Computed values

crystal; space group; experimental value; functional; result
orthorhombic palladium disulfide; -; volume 18.99 Å³/atom (diffraction); r2SCAN; V/N 20.1 A^3/atom
PtMo2O8; P2/c; -; HSE06; computed Eg 2.39 eV